First-principles data

Formula & Space group & System & observed & Theory & Remark & Result \\
\hline
TiMnIrCu & P42/mmc & - & - & DFT (PBEsol) & - & bulk modulus 189 GPa \\
tetragonal strontium stannate & - & at 1.5 GPa & SrSnO3 (Pnma) at ambient pressure: volume 13.07 Å³/atom (diffraction) & PET-OMat-S (machine-learned potential) & - & volume 14 Å³ per atom \\
Ti$_{2}$Ta$_{2}$N$_{3}$ & I4/mmm, tetragonal & - & - & LAK & - & density of states within about 0.2 eV of the Fermi level 0.457 states/eV per atom \\
Ta$_{3}$NbCo$_{8}$Ga$_{4}$ & Pm$\bar{3}$m, cubic & spins alternating (111) planes & - & MS-B86bl & doubtful: it includes the strain energy of another functional's geometry & energy relative to the ferromagnetic start 291.1 meV per Co atom \\